DFT results

Formula; Space group; Functional; Result; measured
ScZnGa; No. 186; r2SCAN meta-GGA; "colour CIELAB (L*) 77; colour CIELAB (a*) 3; colour CIELAB (b*) 6; colour CIELAB (C*) 7"; -
PtAu3Zn8; No. 69; r2SCAN meta-GGA; "permittivity at 633 nm (ε1) -18; permittivity at 633 nm (ε2) 12"; -
Sr3BiAlO6; No. 14; r2SCAN+SOC; "valence spin splitting 0.00 meV; valence spin splitting coefficient α 0.00 eV Å; conduction spin splitting 0.00 meV; conduction spin splitting coefficient α 0.00 eV Å"; -
HgZnNi2F8; No. 65; r2SCAN+U; sizes of spin moments (with spin-orbit coupling, Ni) 1.75 μB; -
LaAcAs2; R-3m; r2SCAN+rVV10; "calculated least direct gap 0.41 eV; calculated band gap with spin-orbit coupling 0.00 eV"; -
NbMoSn4; No. 140; r2SCAN meta-GGA; formation energy 0.02 eV/atom; -
SrCO3 (strontium carbonate); No. 11; r2SCAN meta-GGA; "field gradient Vzz (Sr) -3.05 ×10²¹ V/m²; field gradient's asymmetry (Sr) 0.86; quadrupole coupling size (Sr) 22.5 MHz; highest NQR line (Sr) 3.51 MHz; field gradient Vzz (C) 3.06 ×10²¹ V/m²; field gradient's asymmetry (C) 0.01"; SrCO3 (Pnma): field gradient asymmetry 0.16 (for Sr, by nuclear magnetic resonance, on a powder), quadrupole coupling 8.4 MHz (for Sr, for ⁸⁷Sr, by nuclear magnetic resonance, on a powder)
AcMg3P3; No. 148; HSE06 hybrid DFT; "calculated least direct gap 2.37 eV; calculated band gap with spin-orbit coupling 1.98 eV; calculated least direct gap with spin-orbit coupling 2.36 eV"; -